formula, symmetry, case, theory, remark, result, lab value
monoclinic Sr2H3B5O11, C2, "F-on-O substitution (site 6 of 6), 1 in 22", HSE06, -, calculated largest energy gap near the Fermi level 5.025 eV; calculated HOMO-LUMO gap 0.900 eV; total spin moment m_s of the cell 1 μB, -
CaZrGeO5, P-1, "Ti substituting for Zr (site 2 of 2), 1 in 4", GW (G0W0 from HSE06), -, calculated largest energy gap near the Fermi level 6.177 eV; calculated HOMO-LUMO gap 6.177 eV, -
brownmillerite Sr2In2O5, -, -, B1WC, -, calculated largest energy gap near the Fermi level 2.194 eV; calculated HOMO-LUMO gap 2.194 eV, -
rhombohedral Na2SrPbCl6, R3, -, WC, -, calculated largest energy gap near the Fermi level 4.277 eV; calculated HOMO-LUMO gap 4.277 eV, -
trigonal Mg3Pb3P2TeO14, P321, "Si-on-P substitution, 1 in 4", HSE06, "doubtful: a hybrid seldom loses a moment, so this one has probably kept a false state from its start", calculated largest energy gap near the Fermi level 4.747 eV; calculated HOMO-LUMO gap 0.000 eV; total spin moment m_s of the cell 0.000 μB; maximum local spin moment 0.000 μB, "undoped Mg3Pb3P2TeO14 (trigonal, P321): band gap 4.96 eV"
CdSnP2 chalcopyrite, -, "Mg-on-Cd substitution, 1 in 8", HSE06, -, calculated largest energy gap near the Fermi level 1.284 eV; calculated HOMO-LUMO gap 1.284 eV, "undoped CdSnP2 (chalcopyrite, I-42d): band gap 1.16 eV"
orthorhombic SrSnO3, C222_1, "neutral interstitial O, 40-atom cell", HSE06, -, calculated largest energy gap near the Fermi level 3.455 eV; calculated HOMO-LUMO gap 3.455 eV, "SrSnO3 (Pnma): optical gap 3.88 eV (298 K, direct allowed, undoped sample, UV-visible absorption)"
monoclinic SnSi5Ge6, P2, -, PBE0, -, calculated largest energy gap near the Fermi level 1.538 eV; calculated HOMO-LUMO gap 1.538 eV, -
orthorhombic Cs2AgAs, Cmcm, -, RS-DDH, -, calculated largest energy gap near the Fermi level 1.881 eV; calculated HOMO-LUMO gap 1.881 eV, -
triclinic NaPSe3, P-1, "neutral missing Se atom (site 1 of 3), 30-atom cell", HSE06, -, calculated largest energy gap near the Fermi level 1.926 eV; calculated HOMO-LUMO gap 1.926 eV, -
monoclinic SrTa2V2O11, Cm, -, HSE06, -, calculated largest energy gap near the Fermi level 4.260 eV; calculated HOMO-LUMO gap 4.260 eV, -
Rb3NiO2, P42/mnm, -, HSE06, -, calculated largest energy gap near the Fermi level 2.312 eV; calculated HOMO-LUMO gap 2.312 eV; maximum local spin moment 0.950 μB, -
tetragonal Pb2SSe, P4mm, "Au-on-Pb substitution (next to 4 S and 2 Se), 6.25% Au", LDA, -, calculated largest energy gap near the Fermi level 0.359 eV; calculated HOMO-LUMO gap 0.000 eV, "undoped PbS0.5Se0.5 (alloy, Fm-3m): band gap 0.33 eV (300 K)"
Ruddlesden-Popper Ba2SnO4, I4/mmm, "Ti substituting for Sn, 1 in 5", r2SCAN, -, calculated largest energy gap near the Fermi level 3.708 eV; calculated HOMO-LUMO gap 3.708 eV, -
CaGa4O7, C2/c, -, GW (G0W0 from r²SCAN), -, calculated largest energy gap near the Fermi level 4.995 eV; calculated HOMO-LUMO gap 4.995 eV, -
In5AlAs4Sb2, P1, "Se substituting for Sb (next to 1 Al and 3 In), 1 in 4", HSE06, -, calculated largest energy gap near the Fermi level 0.400 eV; calculated HOMO-LUMO gap 0.000 eV, -
monoclinic Tl2MoO4, C2, "Ca-on-Tl substitution (6-fold site), 1 in 8", HSE06, -, calculated largest energy gap near the Fermi level 3.724 eV; calculated HOMO-LUMO gap 0.000 eV, -
trigonal Ca2MgO3, P-3m1, "Cu-on-Mg substitution, 1 in 4", WC, -, calculated largest energy gap near the Fermi level 2.829 eV; calculated HOMO-LUMO gap 0.000 eV, -
InZnBr3, P1, "Ag substituting for Zn (site 1 of 2), 1 in 6", HSE06, -, calculated largest energy gap near the Fermi level 2.926 eV; calculated HOMO-LUMO gap 0.000 eV, -
triclinic InGa5As3Sb3, P1, "Zn-on-Ga substitution (site 4 of 5), 1 in 20", HSE06, -, calculated largest energy gap near the Fermi level 0.548 eV; calculated HOMO-LUMO gap 0.000 eV, -
orthorhombic MgCd2ZnTe4, Pmm2, "neutral missing Zn atom, 32-atom cell", HSE06, -, calculated largest energy gap near the Fermi level 1.960 eV, -
orthorhombic Cd3S2Se, Fdd2, -, ωB97X, -, calculated largest energy gap near the Fermi level 6.190 eV; calculated HOMO-LUMO gap 6.190 eV, -
orthorhombic K2As3, Fmmm, "neutral missing K atom (10-fold site), 30-atom cell", vdW-DF-cx, -, calculated largest energy gap near the Fermi level 0.461 eV; calculated HOMO-LUMO gap 0.000 eV, -
cubic HgZn3S4, P-43m, "In-on-Hg substitution, 1 in 4", WC, -, calculated largest energy gap near the Fermi level 1.065 eV; calculated HOMO-LUMO gap 0.000 eV, -
portlandite CaH2O2, -, "neutral missing O atom, 45-atom cell", HSE06, -, calculated largest energy gap near the Fermi level 5.582 eV; calculated HOMO-LUMO gap 5.582 eV, -
orthorhombic Rb4HCl3, Cmmm, "I-on-Cl substitution (site 1 of 2), 1 in 12", HSE06, -, calculated largest energy gap near the Fermi level 4.675 eV; calculated HOMO-LUMO gap 4.675 eV, -
ZrO2, Pca21, -, HSE12s+SOC, -, calculated largest energy gap near the Fermi level 5.891 eV; calculated HOMO-LUMO gap 5.891 eV, ZrO2 (phase not stated): band gap 5.8 eV
Ca2In4O7N, P1, middle pair, HSE06, doubtful, calculated largest energy gap near the Fermi level 0.924 eV, -
chalcopyrite AgGaS2, I-42d, -, r2SCAN, -, calculated largest energy gap near the Fermi level 1.568 eV; calculated HOMO-LUMO gap 1.568 eV, "band gap 2.7 eV (300 K, thermal gap)"
orthorhombic CdSnO2, Pmm2, "neutral missing Cd atom (site 1 of 2), 24-atom cell", vdW-DF, -, calculated largest energy gap near the Fermi level 0.489 eV, -
orthorhombic InAl5P6, C222, "Si-on-P substitution (next to 3 Al and 1 In), 1 in 12", r2SCAN, -, calculated largest energy gap near the Fermi level 1.275 eV; calculated HOMO-LUMO gap 0.000 eV, -
rhombohedral NaNiAsO4, R-3, "Mo-on-As substitution, 1 in 6", HSE06, -, calculated largest energy gap near the Fermi level 2.280 eV; calculated HOMO-LUMO gap 1.887 eV; total spin moment m_s of the cell 11 μB; maximum local spin moment 1.748 μB, -